We ran MACE-MPA-0 (machine-learned potential) on orthorhombic In₄P₃As (Amm2, No. 38) and found that its volume is 27.4 A^3/atom. We ran DFT (PBEsol) on Ba2SbNbO6 (Amm2) (at 7.5 GPa) and found that its volume is 14.0 A^3/atom. In experiments on SnCu3 (Pmmn), the volume is 14.05 Å³/atom (diffraction). We ran DFT (PBEsol) on ε-SnCu₃ (Pmmn, No. 59) and found that its volume is 13.9 A^3/atom. As measured, Co (Fm-3m) has a volume of 11.13 Å³/atom (diffraction). We ran DFT (PBEsol) on Co (Fm-3m) and found that its volume is 10.4 A^3/atom. When rhombohedral TaZrC₂ (R-3m, No. 166) is calculated with rev-vdW-DF2, the volume is 11.9 A^3/atom. As measured, AlSb (F-43m) has a volume of 28.86 Å³/atom (diffraction). When tetragonal aluminium antimonide (P4/mmm, No. 123) is calculated with MACE-MPA-0 (machine-learned potential), the volume is 25.8 A^3/atom. When hexagonal Ru₃V₂Sb₄ (P6₃/mmc, No. 194) is calculated with DFT (PBE), the volume is 18.9 A^3/atom. We ran PET-MAD-S 1.6 (machine-learned potential) on tetragonal Al₄Sr (I4/mmm, No. 139) ((110) in-plane biaxial strain of -1.5%) and found that its volume is 21.8 A^3/atom. When rhombohedral AlBiO₃ (R3m, No. 160) ((0001) in-plane biaxial strain of -2%) is calculated with PET-MAD-S 1.6 (machine-learned potential), the volume is 10.8 A^3/atom. When WMoO6 (Cmm2) (+1% uniaxial strain along [010]) is calculated with SevenNet-l3i5 (machine-learned potential), the volume is 14.6 A^3/atom. When trigonal Hg₂SeTe (P3m1, No. 156) is calculated with Stillinger-Weber (force field), the volume is 30.8 A^3/atom. When monoclinic GaIn₃N₄ (Cm, No. 8) ((001) in-plane biaxial strain of +1.2%) is calculated with CHGNet 0.3.0 (machine-learned potential), the volume is 15.0 A^3/atom.